{"formula": "NaLaS2", "sg": "R-3m", "xc": "mBEEF", "computed band gap [eV]": 3.24}
{"formula": "FeSi-type MnSi", "case": "+2.25% (001) biaxial strain", "xc": "optB86b-vdW", "computed band gap [eV]": 0.00, "measured": "unstrained MnSi (P213): band gap = 0 eV (a metal, no gap)"}
{"formula": "MgTa2O6", "sg": "P42/mnm", "xc": "RS-DDH", "computed band gap [eV]": 4.91, "measured": "optical gap = 4.28 eV (at an unstated temperature, from the absorption edge in transmission, on a single crystal)"}
{"formula": "SnPtS4", "sg": "P-3m1", "case": "uniaxial strain ε = +1.5% along [1-100]", "xc": "r²SCAN+D3(BJ)", "computed band gap [eV]": 0.95}
{"formula": "WTiSi2", "sg": "P4mm", "case": "keeping the WMoSi2 lattice", "xc": "LAK", "computed band gap [eV]": 0.00}
{"formula": "CaLaPS", "sg": "R3m", "xc": "HSE06", "computed band gap [eV]": 1.48}
{"formula": "ordered Ba0.5Ca0.5TiO3", "sg": "R3", "xc": "DD-r²SCANH", "computed band gap [eV]": 5.85}
{"formula": "GaAl2P3", "sg": "Pmn21", "xc": "B1WC", "computed band gap [eV]": 2.27}